According to r2SCAN+rVV10, Ni2PdO4 (Cmmm) (remark: not the ground state) has a highest spin magnetic moment among all atomic sites of 1.719 μ_B.

At the GFN1-xTB (tight binding) level, InGaAl3As5 (Imm2) shows a cell volume per atom of 23 Å3/atom.

At the HSE06 level, Au₄YMg (F-43m, cubic) shows a computed Eg of 0.0 eV.

At the PBEsol+DMFT level, RuSi (P4/nmm, tetragonal) (lattice parameters set to PtSi values) shows a largest persistent d-electron local moment in the paramagnet of 0.313 μ_B, a largest instantaneous d-shell moment m_inst of 1.490 μ_B and a quasiparticle mass enhancement 1/Z of 1.471.

At the HSE06 level, AlZn₂AgS₄ (I-42m, tetragonal) (lattice parameters set to NaZn₂AlS₄ values) shows a computed smallest valence-to-conduction band gap at the same k-point of 2.904 eV.

In experiments on WS2 (P63/mmc), the smallest direct gap is 1.97 eV (roughly, as the A exciton's energy, at an unstated temperature, by spectroscopic ellipsometry, on exfoliated multilayer flakes). At the GFN1-xTB (tight binding) level, 2H-WS2 (P63/mmc) (+1% uniaxial strain along [11-20]) (remark: doubtful: it relaxed to a cell whose proportions differ from the given one's by over 8%) shows a computed smallest valence-to-conduction band gap at the same k-point of 2.079 eV.

At the LDA level, NiAuLaCa (Amm2, orthorhombic) shows a formation energy from the elements of -0.5 eV per atom.

According to SG4, Sn₆STe₅ (P-3m1, trigonal) (at a pressure of 3 GPa) has a computed Eg of 0.0 eV.

According to PET-MAD-S 1.6 (machine-learned potential), RuMo₂Ti (I4/mmm, tetragonal) has a bulk elastic modulus of 177 GPa.

At the BEEF-vdW level, In₃ZnPTe₃Se (P1, triclinic) shows an electron band mass of 0.08 m₀.

According to PBEsol, Ta₂AlLaO₈ (Cmmm, orthorhombic) has a cell volume per atom of 12 Å3/atom.

According to SCAN, ZrMoN (P4/nmm) has a cell volume per atom of 13 Å3/atom.

At the optB88-vdW level, half-Heusler PtHfGe (uniaxially strained by +2.4% along [001]) shows an E(ε) − E(0) of 4.151 meV/atom and a uniaxial stress (tension positive) of 2.808 GPa.

According to r2SCAN, WNi (Cmcm) has a formation energy from the elements of 0.1 eV per atom.

According to HSE06, Ga₂ZnSc₃ (P4/mmm, tetragonal) has a computed Eg of 0.0 eV.

According to PBEsol, RhLaLiSb (F-43m, cubic) has a Hill-averaged Poisson ratio of 0.302, an isotropic aggregate VP of 4.424 km s⁻¹, a polycrystalline shear wave velocity of 2.354 km s⁻¹ and a θD from elastic constants of 291.5 K.